First-principles data

CaMgSi (space group Pnma) by DFT-PBEsol -> mean atomic volume 22 A^3/atom [measured: volume 22.93 Å³/atom (296 K, diffraction)]
SnSi2Ge3 (space group Cc) by GFN1-xTB (tight binding) -> lowest ω_opt(Γ) (< 0 if imaginary) 43.12 cm^-1
W3MoSe3Te5 (space group Pm), -0.8% uniaxial strain along [010] by DFT (LDA) -> mean atomic volume 23 A^3/atom
Cu3Ti-type Cu3Sn, (001) in-plane biaxial strain of +0.75% by DFT (LDA) -> density of states N(E) averaged over approximately EF ± 0.2 eV 0.257 states/eV per atom, strain-induced change in total energy 0.617 meV/atom, mean in-plane stress (negative in compression) 1.211 GPa
ordered Sc0.4In0.2Al0.4N (space group C2/m) by DFT-r2SCAN -> mass density 5.225 g cm⁻³, mean nearest-neighbour (NN) spacing 2.115 Å, a 5.354 Å, b-axis length 15.52 Å, c-axis length 5.333 Å, β (conventional cell) 109.4 °
ordered ScGa0.5Al0.5O3 (space group R3) by DFT-PBE -> mass density 4.446 g cm⁻³, mean nearest-neighbour (NN) spacing 1.955 Å, a 5.171 Å, c-axis length 13.68 Å, average nearest-neighbor distance at the 6-coordinate Ga site 2.046 Å
Ge2Ga2Te5 (space group P-3m1), +0.8% biaxial strain in the (0001) plane by rev-vdW-DF2 -> out-of-plane strain normal to (0001) -0.954 %
SrMg (space group Pm-3m) by r2SCAN+D4 (remark: without LO-TO splitting) -> maximum zone-center phonon frequency (no LO-TO splitting) 173 cm^-1
ScCu2InO4 (space group C2/m), under biaxial strain of -4.5% in the (010) plane, other dimensions fixed by DFT-PBEsol -> strain-induced change in total energy 74.60 meV/atom, mean in-plane stress (negative in compression) -21.50 GPa
rhombohedral BiFeO3 (space group R3c) by DFT-PBE -> mean atomic volume 13 A^3/atom [measured: volume 12.46 Å³/atom (298 K, diffraction)]
ThMn2 (space group P63/mmc), spins ferromagnetic by DFT-PBEsol -> mean atomic volume 16 A^3/atom
BaGaSnH (space group P3m1) by MACE-MPA-0 (machine-learned potential) -> mean atomic volume 24 A^3/atom
B1 ZnO by PBE+D3(BJ) -> mean atomic volume 10 A^3/atom [measured: ZnO (P63mc): volume 11.90 Å³/atom (293 K, diffraction)]
Nb4CN3 (space group Imm2) by DFT-PBEsol -> calculated electronic band gap 0.0 eV
zinc blende GaAs, (001) in-plane biaxial strain of +1.5% by rSCAN -> strain-induced change in total energy 3.789 meV/atom, mean in-plane stress (negative in compression) 1.780 GPa
LaYO3 (space group P3m1), at a pressure of 20 GPa by DFT-PBEsol -> lowest ω_opt(Γ) (< 0 if imaginary) 145.9 cm^-1, direction-averaged optical dielectric constant 4.915
WMoIrAg (space group Pmm2), +1.6% [100] uniaxial strain, lateral dimensions fixed by DFT (LDA) -> mean nearest-neighbour (NN) spacing 2.741 Å, shortest Mo–neighbor distance in the first coordination shell 2.736 Å, longest Mo bond length in the first coordination shell 2.834 Å
B3 AgBr, (001) in-plane biaxial strain of +1.5% by GFN1-xTB (tight binding) -> mean atomic volume 32 A^3/atom [measured: unstrained AgBr (Fm-3m): volume 24.07 Å³/atom (diffraction)]
ordered Hf0.25Zr0.75O2 (space group Pm), (001) in-plane biaxial strain of +2.4% by DFT-PBEsol -> calculated electronic band gap 4.2 eV
MgCd2MnS4 (space group Pm) by DFT-PBEsol (remark: without LO-TO splitting) -> maximum zone-center phonon frequency (no LO-TO splitting) 327 cm^-1
ordered In0.5Ga0.5S0.25Se0.75 (space group P3m1) by r2SCAN+D4 -> mean atomic volume 26 A^3/atom
Pt3Se4Te2 (space group P-3m1), ordered P-3m1 structure with 33% unlike-atom pairs by DFT-PBE (remark: doubtful: it includes the strain energy of another functional's geometry) -> formation energy per atom -0.3 eV/atom
SiS2 (space group C2) by DFT-PBEsol -> formation energy per atom -0.5 eV/atom [measured: SiS2 (Ibam): formation enthalpy -250.6 kJ/mol (298 K)]
Cu2HOI (space group Pnma) by PBE+D3(BJ) -> calculated minimum direct band gap 0.537 eV
GeCSe4 (space group Cc), [100]–[010] shear strain: +1.12% by DFT-PBE -> calculated minimum direct band gap 1.202 eV
LuBiAl2O6 (space group R3), -1.2% biaxial strain in the (0001) plane by SevenNet-0 (machine-learned potential) -> strain-induced change in total energy 4.136 meV/atom, mean in-plane stress (negative in compression) -5.101 GPa
rock salt GaP by DFT-PBEsol -> mass density 5.088 g cm⁻³, mean nearest-neighbour (NN) spacing 2.542 Å, a 5.085 Å, average nearest-neighbor distance at the 6-coordinate Ga site 2.542 Å [measured: GaP (F-43m): density 4.13 g/cm³ (theoretical density)]
SnPtSe4, nanosheet, strained +1% along both in-plane axes by DFT-PBEsol -> calculated electronic band gap 0.9 eV
ordered GaTe0.375Se0.375S0.25 (space group Pm) by PBE+D3 (remark: doubtful: it includes the strain energy of another functional's geometry) -> formation energy per atom -0.5 eV/atom
HfTa2MoC4 (space group Pmm2) by PET-OMAD-S (machine-learned potential) -> lowest ω_opt(Γ) (< 0 if imaginary) 52.24 cm^-1
Na2SiO3 (space group Cmc21) by DFT-PBEsol -> mean atomic volume 13 A^3/atom [measured: volume 12.58 Å³/atom (diffraction)]
Sn4ZnSe5 (space group I4/mmm), at a pressure of 3 GPa by DFT-PBEsol (remark: doubtful) -> density of states N(E) averaged over approximately EF ± 0.2 eV 0.115 states/eV per atom